First-principles data

ordered Ti5Si0.5Ge0.5 in No. 12
functional: HSE06 hybrid DFT
calculated band gap: 0.00 eV

SrScP, (100) film, about 10 Å thick (on the ordered crystal's own axes), with Zr for the outermost Sc
functional: HSE06 hybrid DFT
calculated band gap: 0.00 eV

TiIr2In(110) in No. 123, thickness t = 4.2 Å
functional: mBEEF
calculated band gap: 0.00 eV

Ca3SiO in No. 74
functional: HSE06 hybrid DFT
calculated band gap: 0.62 eV
measured: band gap 0.87 eV (powder, diffuse reflectance)

Li2PbO3 in C2/c, (010) surface, 9.3 Å film
functional: HSE06 hybrid DFT
calculated band gap: 2.85 eV

La3NiSi3(010) in No. 44, thickness t = 6.5 Å
functional: DFT (PBEsol)
calculated band gap: 0.00 eV

Ni6SnTeSe(100) in No. 107, thickness t = 3.7 Å
functional: HSEsol
calculated band gap: 0.00 eV

Co2Ni2Cu, (10-10) slab, about 8 Å thick, orientation given in the ordered crystal's axes, with palladium in place of the outermost nickel
functional: HSE06 hybrid DFT
calculated band gap: 0.00 eV

Sc3HfC2Sb2(11-20) in No. 156, thickness t = 5.1 Å
functional: HSE06 hybrid DFT
calculated band gap: 0.00 eV

KZnSb in P-6m2
functional: HSEsol
calculated band gap: 1.06 eV

Ti2Zn5Si in No. 55
functional: DFT (PBEsol)
calculated band gap: 0.00 eV

orthorhombic UB2C(001), thickness t = 12.2 Å
functional: HSE06 hybrid DFT
calculated band gap: 0.00 eV
measured: bulk UB2C (β, rhombohedral, R-3m): band gap 0 eV (a metal, no gap)

Al3Sc6InGa2N12 in P-1
functional: r2SCAN meta-GGA
calculated band gap: 1.67 eV

Mg2Sc2MnS6, (110) slab, around 10 Å in thickness, indices relative to the ordered structure's axes
functional: HSE06 hybrid DFT
calculated band gap: 2.34 eV

TiPd, (010) film, about 11 Å thick (on the ordered crystal's own axes), with Ni for the outermost Pd
functional: HSE06 hybrid DFT
calculated band gap: 0.00 eV

In8Al, (100) film, about 10 Å thick, with Cd for the outermost In
functional: HSE06 hybrid DFT
calculated band gap: 0.00 eV

CaInClBr2 in No. 63
functional: r2SCAN meta-GGA
calculated band gap: 3.52 eV

LaScNiS3 in P21/m, (010) surface, 5.6 Å film
functional: HLE16
remark: doubtful: the gap is so narrow that the bands may be crossed or inverted
calculated band gap: 0.04 eV

NiBi2O6 in P42/mnm, (001) surface, 14.7 Å film
functional: HSE06 hybrid DFT
calculated band gap: 0.00 eV

Ca3Pd2Au7(100) in No. 12, thickness t = 13.5 Å
functional: HSE06 hybrid DFT
calculated band gap: 0.00 eV

SrMg2P2 in No. 164
functional: HSE06 hybrid DFT
calculated band gap: 2.11 eV

yttrium hexaboride(110) in No. 221, thickness t = 5.8 Å
functional: r2SCAN meta-GGA
calculated band gap: 0.00 eV

BaZnO2 in P3121
functional: r2SCANh
calculated band gap: 3.70 eV

InGa3As2Sb2 in P-4m2
functional: DFT (PBEsol)
calculated band gap: 0.00 eV